Calculated properties

## AgCu5Pb2 (space group Amm2)
RPBE results
theoretical band gap: 0.00 eV

## KEuCr$_{4}$As$_{4}$ (space group #123)
PBE+U results
largest local magnetic moment (spin contribution): 6.730 Bohr magnetons

## altaite (PbTe)
GW (G₀W₀@PBE) results
theoretical min. direct gap: 0.922 eV
experiment: smallest direct gap 0.32 eV (rocksalt, 300 K)

## Ba$_{3}$SrO$_{2}$Br$_{4}$ (space group #8)
HSE06@PBE results
theoretical min. direct gap: 4.807 eV

## SiGe (space group #11), +1% biaxial strain parallel to (001)
Tersoff (force field) results
elastic strain energy: 2.475 meV per atom
average in-plane normal stress (+ tensile, − compressive): 1.835 GPa

## AgAuS (space group #63)
WC results
remark: doubtful: the gap is so narrow that the bands may be inverted
conduction-band effective mass: 0.08 m₀

## Li$_{2}$CuClBr$_{2}$ (space group #156)
PET-OMAD-S (machine-learned potential) results
volume per atom: 18.2 A^3/atom

## SrPbTi$_{2}$O$_{6}$ (space group #25)
MACE-MPA-0 (machine-learned potential) results
lowest optical-branch frequency at the BZ center (negative for an imaginary mode): 70.26 cm^-1

## InAlPSb (space group #25), sheared by +3% between the [010] and [100] axes
GW (G₀W₀@PBE) results
theoretical min. direct gap: 0.573 eV

## GaAsP$_{2}$, isolated sheet, -0.75% uniaxial strain along the shortest lattice vector
DFT (PBEsol) results
elastic strain energy: 0.438 meV per atom
2D uniaxial stress σ (positive in tension): -0.590 N/m

## galena (PbS)
DFT-LDA results
volume per atom: 24.5 A^3/atom
experiment: volume 26.06 Å³/atom (250 K, diffraction)

## δ-TiH$_{2}$
DFT (PBEsol) results
density of states N(E) averaged over approximately E$_{F}$ ± 0.2 eV: 0.565 states/eV per atom
mean Fermi speed: 1.945 10⁵ m/s

## Li2SnF6 (space group P-31m)
DFT (PBE) results
lattice parameter along the a axis: 5.045 angstrom
c-axis length: 4.631 angstrom
density: 4.011 g cm⁻³
average nearest-neighbour interatomic distance: 2.019 angstrom
shortest Li–neighbor distance in the first coordination shell: 2.056 angstrom
longest Li bond length in the first coordination shell: 2.056 angstrom
experiment: a = 4.95, c = 4.56 Å (α, Li2ZrF6 type, low-temperature phase)

## Sr$_{4}$Bi$_{3}$ (space group #220)
PET-OMAD-S (machine-learned potential) results
volume per atom: 36.0 A^3/atom
experiment: volume 36.81 Å³/atom (diffraction)

## w-AlN
PW91 results
remark: doubtful: it includes the strain energy of another functional's geometry
ΔE$_{f}$: -1.43 eV atom⁻¹
experiment: formation enthalpy -318 kJ/mol (hexagonal, 298.15 K)

## Al8P7As (space group Cm), +1% biaxial strain in the (010) plane
PET-OMAD-S (machine-learned potential) results
elastic strain energy: 1.860 meV per atom
average in-plane normal stress (+ tensile, − compressive): 1.412 GPa

## KO3 (space group I4/mcm)
SevenNet-l3i5 (machine-learned potential) results
ΔE$_{f}$: -0.65 eV atom⁻¹
experiment: formation enthalpy -62.2 kcal/mol (298 K)

## GaAlO3 (space group R32)
SevenNet-0 (machine-learned potential) results
ΔE$_{f}$: -2.44 eV atom⁻¹

## CdSiH$_{3}$F$_{3}$ (space group #47)
SevenNet-l3i5 (machine-learned potential) results
remark: without LO-TO splitting
ω$_{max}$(Γ): 1090 cm^-1

## In3GaSe2S2 (space group P3m1), -1% biaxial strain in the (0001) plane
PBE+D3(BJ) results
volume per atom: 26.3 A^3/atom

## ZrSi2O6 (space group C222)
r2SCAN meta-GGA results
theoretical band gap: 5.54 eV

## CdZnO$_{2}$ (space group #160), +2% biaxial strain parallel to (0001)
DFT (PBE) results
remark: without LO-TO splitting
ω$_{max}$(Γ): 499 cm^-1

## Fe2Ni (space group P-3m1)
DFT-LDA results
theoretical band gap: 0.00 eV

## W$_{5}$Re$_{12}$Fe$_{12}$ (space group #217)
DFT (PBE) results
volume per atom: 13.9 A^3/atom

## CdSe (space group #186), same cell size and shape as CdS
SCAN results
theoretical band gap: 1.28 eV
experiment: unstrained CdSe (P63mc): band gap 1.74 eV (300 K)

## TiNiSi$_{4}$ (space group #38), pressurized to 2.5 GPa
r2SCAN meta-GGA results
theoretical band gap: 0.00 eV

## CdHgZn$_{3}$S$_{5}$ (space group #160)
r2SCAN+rVV10 results
remark: doubtful: it includes the strain energy of another functional's geometry
ΔE$_{f}$: -0.78 eV atom⁻¹

## Cd2SeTe (space group P4/mmm)
DFT (PBEsol) results
density of states N(E) averaged over approximately E$_{F}$ ± 0.2 eV: 0.370 states/eV per atom
mean Fermi speed: 4.848 10⁵ m/s

## VSn2S6 (space group P-3m1), at 3 GPa
HSEsol results
net magnetization: 0.11 μ_B/atom

## KScTi$_{2}$O$_{6}$ (space group #121)
DFT (PBEsol) results
density: 4.227 g cm⁻³
average nearest-neighbour interatomic distance: 2.036 angstrom
lattice parameter along the a axis: 5.278 angstrom
c-axis length: 7.779 angstrom
mean bond length between the Sc site and its 12 nearest neighbours: 2.680 angstrom

## LiSbSe$_{2}$ (space group #141), +0.75% biaxial strain parallel to (100)
DFT (PBEsol) results
volume per atom: 22.7 A^3/atom

## Bi$_{2}$CTe (space group #8)
r2SCAN meta-GGA results
remark: doubtful: it includes the strain energy of another functional's geometry
ΔE$_{f}$: 0.79 eV atom⁻¹